Simulation summary

According to r2SCAN+rVV10, Gd2AlSiI2 in P3m1 has a net magnetic moment μ of 0.00 μB/atom.
At the r2SCAN level, Sc2Mg2Cu3 in R-3m shows a C_abs/V of a small sphere in water (400–700 nm) of 24 μm²/μm³ and a C_abs/V of a small sphere in water (700–1350 nm) of 5.1 μm²/μm³.
At the r2SCAN+rVV10 level, BiSbOS2 in P4/nmm shows a ρ of 6.57 g/cm3.
At the r2SCAN level, Mo2P in P21/m shows a compression modulus of 245 GPa.
According to r2SCAN, CaIrIn3Ga in Pmma has an average Bader volume per Ca atom of 15.2 Å3, an average Bader volume per Ir atom of 24.2 Å3, an average Bader volume per In atom of 24.1 Å3 and an average Bader volume per Ga atom of 21.1 Å3.
According to HSE06, RbTbSeS in R3m (remark: 4f levels left out) has a computed minimum direct energy gap of 3.57 eV.
At the r2SCAN level, Zr3RuCu2 in P4/mmm shows a C_abs/V of a small sphere in water (400–700 nm) of 17 μm²/μm³ and a C_abs/V of a small sphere in water (700–1350 nm) of 5.3 μm²/μm³.
According to r2SCAN+U, Rb2UBr5F in Cm has a hole eff. mass (b direction) of 5.4 mₑ, a m_h* at 21° from [101] of 13 mₑ and a m_h* at 12° from [10−1] of 31 mₑ.
According to r2SCAN+rVV10, K2AlCl4F in P4/mmm has an E_form of -2.44 eV per atom.
According to r2SCAN+rVV10, C26H22Br2N2O4 in P-1 has a per-atom electron population of the occupied N(2p) states of 3.6, a DOS-weighted average of E − E_VBM over occupied N 2p states of -3.99 eV, a per-atom electron population of the occupied Br(4p) states of 5.0 and a DOS-weighted average of E − E_VBM over occupied Br 4p states of -2.05 eV.
According to r2SCAN+rVV10, K2SeBr6 in Fm-3m has a V/N of 30.9 A^3/atom. As measured, it has a volume of 30.91 Å³/atom (diffraction).
According to r2SCAN, Cs4TlPu3O12 in C2/m has a computed band gap of 0.65 eV.
According to r2SCAN, DyAgSi in P-62m has a λ at the reflectance dip of 570 nm and a dip reflectance of 46 %.
At the r2SCAN+U level, NiPdTeO6 in P42nm shows an electron band mass of 0.78 mₑ.
According to r2SCAN+U+rVV10, MnAuBr6 in C2/m has a maximum local spin magnetic moment μ_spin within a sphere of 4.00 μB.
According to r2SCAN, Pd5S2 in C2/c has a V/N of 15.2 A^3/atom.
At the r2SCAN level, CaZn4 in Cmcm shows a N(E_F) of 0.49 per eV per atom.
According to r2SCAN, Nb5W4Mo in P4/mmm has a N_4d(E_F) of Nb in states/(eV·Nb atom) of 0.41, a N_5d(E_F) of W in states/(eV·W atom) of 0.51 and a N_4d(E_F) of Mo in states/(eV·Mo atom) of 0.51.
At the r2SCAN level, Hf3Pd2CuAl3 in P-62m shows an elastic constant C11 of 238 GPa, an elastic constant C12 of 80.1 GPa, an elastic constant C13 of 141 GPa, an elastic constant C33 of 151 GPa and an elastic constant C44 of 102 GPa.
According to r2SCAN, KPd2P2 in C2/m has a ρλ along the worst axis of 604 ×10⁻¹⁶ Ω m².
At the r2SCAN+rVV10 level, K2CdSnCl6 in R3 shows an ab-plane hole mass of 1.1 mₑ and an effective mass of holes in the c direction of 1.0 mₑ.
According to r2SCAN, Na2CaZnAs2 in Pmc21 has an energy above hull (E_hull) of 0.0 meV per atom, an atomisation energy per atom of 2.74 eV per atom and a ρ of 3.81 g/cm3.
According to r2SCAN, TaNb4Sn in C2/m has a DOS at E_F with SOC of 1.02 per eV per atom.
According to r2SCAN, Sr2Au4Zn3Si in P-4m2 has a mean Bader effective charge Q_B of Sr of 1.45 e, a mean Bader effective charge Q_B of Au of -1.03 e, a mean Bader effective charge Q_B of Zn of 0.31 e and a mean Bader effective charge Q_B of Si of 0.26 e.